First-principles data

[r2SCAN+D3(BJ)] Hf4TaS6Te4 in P-3m1: DOS within ~0.4 eV of EF = 0.329 states/eV per atom
[DFT (LDA)] ordered WS0.75Te1.25 in Pm, Ta on the W site (site 3 of 4), x_Ta = 12.5%: DOS within ~0.4 eV of EF = 0.348 states/eV per atom
[DFT-PBE] YAl2 in Fd-3m, neutral Al monovacancy, 48-atom supercell (remark: doubtful: the average over energy may be far from the value at the Fermi level itself, and can even change the other way): DOS within ~0.4 eV of EF = 0.563 states/eV per atom
[vdW-DF-C09] Mo3VS8 in Pmm2, Re on the Mo site (site 1 of 3), 1-in-6 replacement: DOS within ~0.4 eV of EF = 0.286 states/eV per atom
[DFT (r2SCAN)] Ta6NbRu5Cu2 in Pm, neutral Ru monovacancy (site 1 of 5), 28-atom supercell: DOS within ~0.4 eV of EF = 0.578 states/eV per atom
[r2SCAN+rVV10] β-MnO2 in P42/mnm: DOS within ~0.4 eV of EF = 0.040 states/eV per atom, maximum site-projected spin moment = 2.370 Bohr magnetons; vs experiment: ordered moment = 2.34 μB (rutile, for Mn, neutron scattering)
[DFT (r2SCAN)] InAl3C3 in P-6m2, Tl on the In site, 1-in-4 replacement: DOS within ~0.4 eV of EF = 0.206 states/eV per atom
[DFT-PBE] Ba2NbRuO6 in Fm-3m: DOS within ~0.4 eV of EF = 0.304 states/eV per atom, DOS spin polarization near EF = -60.89 %, arithmetic mean of the Voigt and Reuss shear moduli = 85.23 GPa, isotropic Young's modulus in the Voigt–Reuss–Hill (VRH) scheme = 218.2 GPa, highest Γ-point phonon frequency of the simulation cell = 715.4 1/cm, maximum site-projected spin moment = 0.602 Bohr magnetons
[PBE+D3(BJ)] PtSeTe in P3m1: DOS within ~0.4 eV of EF = 0.333 states/eV per atom
[DFT (LDA)] GaNb4Se8 in F-43m, neutral Ga-on-Nb antisite, 26-atom cell: DOS within ~0.4 eV of EF = 0.458 states/eV per atom
[optB88-vdW] ordered W0.5Mo0.5Ge0.75Si1.25 in Pm: DOS within ~0.4 eV of EF = 0.166 states/eV per atom
[DFT-PBE] Al2CS in R-3m, neutral S-on-Al antisite, 28-atom cell: DOS within ~0.4 eV of EF = 0.093 states/eV per atom
[DFT (r2SCAN)] CuNiSe2 in P3m1, neutral Se-on-Cu antisite (site 1 of 3), 36-atom supercell: DOS within ~0.4 eV of EF = 0.518 states/eV per atom
[DFT-PBEsol] LiCo2S2O2 in Cm: DOS within ~0.4 eV of EF = 0.575 states/eV per atom
[vdW-DF-C09] Ta2Mo2S5Te3 in Cm, Cl substituting for S (site 3 of 5), 1 in 10 (remark: doubtful): DOS within ~0.4 eV of EF = 0.364 states/eV per atom
[DFT (r2SCAN)] HfTaC2 in P4/mmm, N substituting for C (next to 2 Hf and 4 Ta), 25% N: DOS within ~0.4 eV of EF = 0.273 states/eV per atom